ordered Ta0.5Nb0.5P [Pmm2], [001], [010] shear strain component = +3.6% by DFT (PBEsol) (remark: doubtful) → mean magnitude of the group velocity on the Fermi surface 3.360 10⁵ m/s
Cd2ZnSe3 [P3m1] by DFT (PBEsol) → calculated electronic band gap 0.54 eV; vs experimental value: Cd2ZnSe3 (alloy, P63mc): band gap = 1.99 eV (295 K, photoluminescence)
PtNiSi [F-43m], at a pressure of 5 GPa by DFT (PBEsol) → calculated electronic band gap 0.00 eV; vs experimental value: PtNiSi (P-62m) at ambient pressure: band gap = 0 eV (metallic, no gap)
Ta3Ir2Co6Al [Cm] by PET-OMat-S (machine-learned potential) (remark: without LO-TO splitting) → highest phonon wavenumber at q = 0 (without LO–TO splitting) 360 cm-1
GeSe, sheet, +0.75% biaxial strain in its plane by PBEsol+SOC → conduction band minimum below the vacuum level 3.48 eV
Cu2TiWO6 [R-3] by PET-MAD-S 1.6 (machine-learned potential) → average volume per atom 10.4 Å³ per atom
ZnInPS [R3m] by DFT (PBEsol) → CBM effective mass 0.11 m_e
TiW6 [Fmmm], +2.4% (001) biaxial strain by DFT (PBEsol) → average volume per atom 16.1 Å³ per atom
bismuth(III) telluride (Bi2Te3) [R-3m] by DFT-LDA (remark: doubtful: the gap is so narrow that the bands may be crossed or inverted) → calculated direct band gap 0.121 eV; vs experimental value: smallest direct gap = 0.18 eV
ordered Hf0.75Zr0.25O2 [Amm2], in the Hf3TiO8 lattice by DFT (PBEsol) → direction-averaged hole mass m_h (harmonic mean) 1.130 m_e
zinc-blende SnC [F-43m] by DFT (PBE) → average volume per atom 16.5 Å³ per atom
MnHgVO4 [Cmcm] by PBE+U → maximum local spin moment 4.610 μB
Ca4VO6 [R-3c] by PBE+U → cell parameter a 9.370 Å, unit-cell edge length c 11.15 Å
FeNi2Ge [P4/mmm], -2% (001) biaxial strain by DFT (PBEsol) (remark: not the ground state) → cell parameter a 3.460 Å, unit-cell edge length c 3.654 Å, mass density 9.333 g/cm^3, ⟨d_NN⟩ 2.447 Å, shortest Ni–X distance (X in the first shell) 2.447 Å, longest Ni bond length in the first coordination shell 2.516 Å
wurtzite indium(III) antimonide [P63mc] by DFT (PBE) → lowest optical phonon frequency at Γ (imaginary shown as negative) 29.51 cm-1
pyrophanite (manganese(II) titanate) by DFT (PBEsol) → direction-averaged hole mass m_h (harmonic mean) 2.275 m_e, maximum local spin moment 4.139 μB; vs experimental value: ordered moment = 4.55 μB (powder, for Mn, 4.2 K, neutron diffraction)
Si2GeO6 [C222] by HSE06@PBE → calculated direct band gap 6.621 eV
ZrVMoSi6 [P2] by DFT (PBEsol) → density of states N(E) averaged over approximately E_F ± 0.2 eV 0.367 states/eV per atom
ordered HgSe0.5Te0.5 [P-4m2], uniaxially strained by -3% along [001] by MACE-MPA-0 (machine-learned potential) → lowest optical phonon frequency at Γ (imaginary shown as negative) 20.04 cm-1
Lu2Ge2O5 [P-3m1] by DFT (PBEsol) → average volume per atom 14.7 Å³ per atom
Re2MnO6 [P42/mnm] by r2SCAN meta-GGA → total magnetic moment per atom 0.35 Bohr magnetons per atom
ordered Ta0.5Nb0.5N [Cm] by MACE-MPA-0 (machine-learned potential) → average volume per atom 10.9 Å³ per atom
MgCdZn2O4 [C2], ordered, space group C2 by DFT (PBE) (remark: doubtful: it relaxed to a cell whose proportions differ from the given one's by over 8%) → ΔE_f -1.61 eV atom⁻¹
bismuth orthoniobate (BiNbO4) [Cmmm] by PET-OMAD-S (machine-learned potential) → lowest optical phonon frequency at Γ (imaginary shown as negative) -145.9 cm-1
Mg2CdZn3O6 [R3], uniaxially strained by +2.4% along [0001] by PET-OMat-S (machine-learned potential) → average volume per atom 13.1 Å³ per atom
Ti3Ta2 [P3m1] by EAM (force field) → average volume per atom 17.8 Å³ per atom
Ga4Al4P7As [P3m1], uniaxially strained by +1% along [0001] by GFN1-xTB (tight binding) → average volume per atom 22.2 Å³ per atom
RuNiAl2 [P4/mmm], uniaxially strained by +1.2% along [001] by PET-OMat-S (machine-learned potential) → E_strain 1.318 meV/atom, σ_uniaxial (tensile > 0) 2.622 GPa
Na2AlInSi4O12 [C2], -1.2% (001) biaxial strain by DFT (PBE) → cell parameter a 9.689 Å, lattice constant b 8.836 Å, unit-cell edge length c 5.403 Å, mass density 3.703 g/cm^3, ⟨d_NN⟩ 1.742 Å, shortest Si–X distance (X in the first shell) 1.597 Å
Mn3Co6Ga2Si [I4/mmm], +1% biaxial strain in the (001) plane, other dimensions held by DFT (PBEsol) → calculated electronic band gap 0.00 eV
Co5B3O9F [Cm] by r2SCAN meta-GGA → total magnetic moment per atom 0.17 Bohr magnetons per atom
Li2Ca4ZnCd [R-3m], +3% (0001) biaxial strain by DFT (PBEsol) → lattice strain perpendicular to the (0001) planes -1.607 %